| Formula | Symmetry | Case | Functional | Remark | net magnetic moment μ [Bohr magnetons per atom] | lab value |
|---|---|---|---|---|---|---|
| tetragonal CuNi2 | I4/mmm | (100) surface, 6.2 Å slab | DFT-PBE | - | 0.37 | - |
| hexagonal Co5Gd | P6/mmm | - | DFT-PBEsol | not the ground state | 2.31 | saturation moment per atom 0.217 μB (CaCu5 type, 1.4 K) |
| tetragonal SmOCl | P4/nmm | - | PBE+U | - | 1.67 | - |
| monoclinic NbVS4 | Pm | - | PBE+D3(BJ) | - | 0.23 | - |
| tetragonal NiMnCoFe | P4mm | - | DFT-PBEsol | - | 2.16 | NiMnCoFe (fcc, Fm-3m): saturation moment per atom 0.19 μB (as-cast, not at 0 K) |
| orthorhombic CoMnAs | Pmm2 | (100) surface, 5.3 Å slab | DFT (LDA) | - | 1.37 | - |
| Co | - | thin (001)-oriented layer, around 14 angstroms thick, outermost cobalt swapped out for nickel | DFT-PBEsol | - | 1.38 | - |
| cubic Cu3O4 | Fd-3m | - | DFT-PBEsol | - | 0.30 | - |
| orthorhombic Pt4NiPdFeMn | Amm2 | - | DFT-PBE | - | 1.17 | - |
| FeCl2 | R-3m | - | rev-vdW-DF2 | - | 1.33 | saturation moment per atom 1.467 μB (single crystal, in a saturating field, 4.2 K, saturation magnetisation above the metamagnetic transition) |
| Mn2BaP2 | - | thin (101)-oriented layer, roughly 11 angstroms thick | DFT-r2SCAN | - | 0.93 | - |
| L10 PtCo | P4/mmm | (101) surface, 13.1 Å slab | DFT-PBEsol | - | 1.19 | - |
| monoclinic Co6Ir | C2/m | (100) surface, 4.1 Å slab | DFT-PBE | - | 1.55 | - |
| tetragonal ZnCo2Fe | P4/mmm | (110) surface, 8.1 Å slab | DFT-PBE | - | 1.33 | - |
| orthorhombic CoFe3 | Cmmm | (010) surface, 7.9 Å slab | DFT-PBEsol | - | 2.35 | - |
| tetragonal VTiO4 | P-421m | (100) surface, 4.6 Å slab | DFT-PBE | - | 0.17 | - |
| hexagonal CoRh | P-6m2 | (11-20) surface, 8.0 Å slab | revPBE | - | 1.37 | - |
| hexagonal FeBC | P63mc | (10-10) surface, 9.4 Å slab | DFT-PBEsol | doubtful: the cells may differ in a second way, such as a distortion that only some of them made, so their differences needn't come from the stated change | 0.86 | - |
| B2 RhFe | Pm-3m | - | MS2 | - | 2.15 | saturation moment per atom 1.85 μB (CsCl-type, polycrystal, 52.0 at.% Rh; high-temperature ferromagnetic phase, extrapolated to 0 K, magnetization) |
| rhombohedral FeVBr6 | R3 | - | rev-vdW-DF2 | not the ground state | 0.76 | - |
| rhombohedral Bi2MnTe4 | R-3m | 2D sheet, 2 layers thick | DFT-PBEsol | - | 0.71 | - |
| monoclinic SbVSe4 | P2/m | - | DFT-PBE | - | 0.12 | - |
| TiLiO2 | - | thin (001)-oriented layer, around 8 angstroms thick, outermost titanium swapped out for iron | DFT-PBEsol | - | 0.46 | - |
| CoPd5I2 | I4/mmm | - | DFT (LDA) | - | 0.48 | - |
| hexagonal Fe2GeSi | P-6m2 | - | WC | - | 0.56 | FeSi0.5Ge0.5 (alloy, cubic FeSi type, P213): saturation moment per atom 0.1 μB (polycrystal, 5 K, spontaneous moment, SQUID magnetometry) |
| tetragonal ZrCrN2 | P4/mmm | (110) surface, 8.8 Å slab | DFT-PBEsol | - | 0.73 | - |
| D019 Co3W | P63/mmc | (0001) surface, 8.2 Å slab | PW91 | - | 0.34 | - |
| 1T-CrTe2 | - | 2D sheet, layer number N = 1 | revPBE | - | 0.80 | - |
| FeC2N2S2 | C2/m | sheet, 1 layer | rev-vdW-DF2 | - | 0.57 | - |
| trigonal MnCl3 | P3212 | - | rVV10 | not the ground state | 1.00 | - |
| monoclinic SnVS3Se | P21/m | - | DFT-r2SCAN | - | 0.18 | - |
| hexagonal Co3Si2 | P-6m2 | - | DFT (LDA) | - | 0.17 | - |